Computed values

Calculations on NiSnO3 (R-3) (-0.75% uniaxial strain along [11-20]) with HSE06 yield a lattice constant a of 5.247 Å, a lattice parameter c of 14.01 Å, a ρ of 6.760 g/cc, a mean NN distance of 2.028 Å, a minimum first-shell coordination distance d_min of Ni of 2.055 Å and a longest Ni bond length in the first coordination shell of 2.150 Å.
Calculations on InCuGe2O6 (R3) with r2SCAN yield a lattice constant a of 5.150 Å, a lattice parameter c of 13.17 Å, a ρ of 6.910 g/cc, a mean NN distance of 1.922 Å and an average distance from Ge to its 6 nearest neighbors of 1.930 Å.
Calculations on stannite-type CdCu2GeTe4 with r2SCAN yield a lattice constant a of 6.182 Å, a lattice parameter c of 12.00 Å, a ρ of 5.958 g/cc, a mean NN distance of 2.614 Å, a minimum first-shell coordination distance d_min of Cd of 2.839 Å and a longest Cd bond length in the first coordination shell of 2.839 Å. In experiments on it, a = 6.114 Å (tetragonal, XRD) and the density is 6.05 g/cm³ (tetragonal).
With r2SCAN, we obtain for Mo6Ta2TiZr (Amm2) ((001) plane strained biaxially by -1%) a lattice constant a of 3.169 Å, a b-axis length of 4.590 Å, a lattice parameter c of 22.66 Å, a ρ of 10.85 g/cc, a mean NN distance of 2.724 Å and a minimum first-shell coordination distance d_min of Mo of 2.658 Å.
Calculations on NbIr (P4/mmm) with r2SCAN yield a lattice constant a of 2.861 Å, a lattice parameter c of 3.871 Å, a ρ of 14.94 g/cc, a mean NN distance of 2.800 Å, a minimum first-shell coordination distance d_min of Ir of 2.800 Å and a longest Ir bond length in the first coordination shell of 2.861 Å. Experiment gives NbIr (P4/mmm) a = 2.848, c = 3.859 Å (diffraction) and a density of 15.2 g/cm³ (L1_0).
With r2SCAN, we obtain for ω-Nb (P6/mmm) a lattice constant a of 4.885 Å, a lattice parameter c of 2.666 Å, a ρ of 8.402 g/cc, a mean NN distance of 2.666 Å, a minimum first-shell coordination distance d_min of Nb of 2.666 Å and a longest Nb bond length in the first coordination shell of 3.119 Å. As measured, Nb (bc cubic, Im-3m) has a density of 8.57 g/cm³ (293 K).
With r2SCAN, we obtain for GaZn2SrGe (I4mm) a lattice constant a of 4.300 Å, a lattice parameter c of 10.84 Å, a ρ of 5.979 g/cc and a mean NN distance of 2.700 Å.
With r2SCAN, we obtain for TiVB2 (Amm2) (10 GPa) a lattice constant a of 2.965 Å, a b-axis length of 3.092 Å, a lattice parameter c of 8.179 Å, a ρ of 5.335 g/cc, a mean NN distance of 2.016 Å and a mean bond length between the Ti site and its 7 nearest neighbours of 2.300 Å.
Calculations on Ru2MoNb3 (Cmmm) with r2SCAN yield a lattice constant a of 4.484 Å, a b-axis length of 13.48 Å, a lattice parameter c of 3.183 Å, a ρ of 9.955 g/cc and a mean NN distance of 2.737 Å.
Calculations on PdV3 (Cmmm) with r2SCAN yield a lattice constant a of 3.077 Å, a b-axis length of 4.280 Å, a lattice parameter c of 8.275 Å, a ρ of 7.900 g/cc and a mean NN distance of 2.547 Å.
Calculations on GaB3Sb2As2 (Cm) (-2% [010] uniaxial strain) with r2SCAN yield a lattice constant a of 12.23 Å, a b-axis length of 3.608 Å, a lattice parameter c of 6.548 Å, a ρ of 5.776 g/cc, a mean NN distance of 2.187 Å and a minimum first-shell coordination distance d_min of B of 2.102 Å.
Calculations on AlPdTe4 (C2/m) ((001) plane strained biaxially by -2.4%) with r2SCAN yield a lattice constant a of 12.58 Å, a b-axis length of 3.976 Å, a lattice parameter c of 7.021 Å, a ρ of 6.798 g/cc, a mean NN distance of 2.715 Å and a minimum first-shell coordination distance d_min of Te of 2.687 Å.
With r2SCAN, we obtain for YTeH (P-6m2) (-1.2% [0001] uniaxial strain) a lattice constant a of 4.018 Å, a lattice parameter c of 4.180 Å, a ρ of 6.181 g/cc, a mean NN distance of 2.587 Å, a minimum first-shell coordination distance d_min of Y of 2.320 Å and a longest Y bond length in the first coordination shell of 2.320 Å. Experiment gives unstrained YTeH (P-6m2) a = 4.01 Å.
With r2SCAN, we obtain for chalcopyrite CuInS2 (I-42d) a lattice constant a of 5.521 Å, a lattice parameter c of 11.13 Å, a ρ of 4.747 g/cc, a mean NN distance of 2.356 Å, a minimum first-shell coordination distance d_min of Cu of 2.311 Å and a longest Cu bond length in the first coordination shell of 2.311 Å. Experiment gives it a = 5.52, c = 11.06 Å (chalcopyrite) and a density of 4.8 g/cm³ (roquesite, calculated from X-ray cell).
Calculations on monoclinic BiBaO3 (C2/m) with r2SCAN yield a lattice constant a of 10.64 Å, a b-axis length of 6.150 Å, a lattice parameter c of 6.207 Å, a ρ of 7.903 g/cc, a mean NN distance of 2.259 Å and a lattice parameter β (conventional cell) of 125.3 deg. In the lab, it shows a = 6.182, b = 6.136, c = 8.663 Å (monoclinic distorted perovskite, ceramic, 300 K, X-ray powder diffraction, on the paper's own axes). In the lab, BiBaO3 (orthorhombic) shows a density of 7.88 g/cm³.
With r2SCAN, we obtain for Ti2Pt2Ni2InAl (P-4m2) (at 9 GPa) a lattice constant a of 4.170 Å, a lattice parameter c of 6.447 Å, a ρ of 11.04 g/cc, a mean NN distance of 2.589 Å, a minimum first-shell coordination distance d_min of Pt of 2.557 Å and a volume change of -4.404 %.
Calculations on VAgBaNaSe4 (I-4) with r2SCAN yield a lattice constant a of 7.309 Å, a lattice parameter c of 8.234 Å, a ρ of 4.795 g/cc and a mean NN distance of 2.591 Å.
With r2SCAN, we obtain for pyrite-type SiO2 (1.5 GPa) a lattice constant a of 4.437 Å, a ρ of 4.569 g/cc, a mean NN distance of 1.813 Å, a minimum first-shell coordination distance d_min of Si of 1.813 Å, a longest Si bond length in the first coordination shell of 1.813 Å and a volume change of -0.423 %. In experiments on SiO2 (phase not stated) at ambient pressure, the density is 2.65 g/cm³ (crystalline).
Calculations on InCdCrF6 (P312) with HSE06 yield a lattice constant a of 5.648 Å, a ρ of 4.048 g/cc and a mean NN distance of 2.054 Å.
With HSE06, we obtain for In2GeTe (I-42d) a lattice constant a of 6.397 Å, a lattice parameter c of 12.83 Å, a ρ of 5.441 g/cc, a mean NN distance of 2.702 Å and an average distance from Te to its 4 nearest neighbors of 2.940 Å.
With r2SCAN, we obtain for ZnKP (P4/nmm) a lattice constant a of 4.185 Å, a lattice parameter c of 7.673 Å, a ρ of 3.348 g/cc and a mean NN distance of 2.748 Å.
Calculations on Cd4HgSSe4 (R3m) (-0.8% biaxial strain in the (0001) plane) with HSE06 yield a lattice constant a of 4.278 Å, a lattice parameter c of 53.18 Å, a ρ of 5.899 g/cc, a mean NN distance of 2.620 Å, a minimum first-shell coordination distance d_min of Cd of 2.550 Å and a longest Cd bond length in the first coordination shell of 2.661 Å.
Calculations on WHfMo2S8 (P-6m2) with r2SCAN+D3(BJ) yield a lattice constant a of 3.255 Å, a lattice parameter c of 24.66 Å, a ρ of 5.950 g/cc and a mean NN distance of 2.438 Å.
Calculations on α-Bi2SeO5 (Aem2) with r2SCAN+D3(BJ) yield a lattice constant a of 11.36 Å, a b-axis length of 16.27 Å, a lattice parameter c of 5.480 Å, a ρ of 7.567 g/cc, a mean NN distance of 1.928 Å and a minimum first-shell coordination distance d_min of Se of 1.696 Å. Measurements on it find a = 11.425, b = 16.244, c = 5.487 Å (293 K, diffraction, on the paper's own axes).